AM05 predicts that h-ScN in P63/mmc (-3% uniaxial strain along [0001]) has a calculated Eg of 0.25 eV. In the lab, unstrained ScN (Fm-3m) shows a band gap of 0.9 eV.
MACE-MPA-0 (machine-learned potential) predicts that HfO4Ta in P21/c has a compression modulus of 216 GPa.
PET-MAD-S 1.6 (machine-learned potential) predicts that HgLi in Pm-3m (in the unit cell of LiMg) has an arithmetic mean of the Voigt and Reuss shear moduli of 5.71 GPa, a Young's modulus (Voigt–Reuss–Hill average) of 15.54 GPa, a C11 of 19.85 GPa, a C12 of 17.98 GPa, a C44 of 14.85 GPa and a ν_VRH of 0.361.
DFT-PBE predicts that alpha-B2Mo in P6/mmm has an E_f of -0.29 eV atom⁻¹. Measurements on B2Mo (P6/mmm) find a formation enthalpy of -96.2 kJ/mol, or -0.332 eV/atom (hexagonal, 298 K).
SevenNet-0 (machine-learned potential) predicts that Al5GaN4As2 in P31m has a compression modulus of 96 GPa.
DFT (LDA) gives AlBN2 in P-6m2 a mean atomic volume of 11.8 Å³/atom.
DFT-r2SCAN predicts that O6RuSr2Zr in P4/mmm (starting from the P4mm structure) (remark: doubtful: it includes the strain energy of another functional's geometry) has an E_f of -2.77 eV atom⁻¹.
DFT-PBE gives HfN3Zr2 in P21/m (+1.5% [100] uniaxial strain) a longest center-to-vertex distance in the Zr coordination polyhedron of 2.339 Å and a mean transverse normal strain of -0.389 %.
DFT-HSE06 gives Lu2NdO6Y in R32 a maximum spin magnetic moment on a single atom of 2.826 Bohr magnetons.
DFT-PBEsol predicts that Al5As6Ga in P3m1 has a calculated min. direct gap of 1.144 eV.
rigid-ion Morse (force field) gives O2Ti in P3221 a mean atomic volume of 19.2 Å³/atom. When O2Ti (P42/mnm) is measured, the volume is 10.38 Å³/atom (diffraction).
EAM (force field) gives AgCo3Ni2 in P-3m1 a C44 of 36.14 GPa, a ν_VRH of 0.351, a longitudinal wave velocity of the polycrystalline aggregate of 4.748 km/s, a transverse elastic wave velocity in the polycrystal of 2.277 km/s and a Debye characteristic temperature from elastic data of 330.3 K.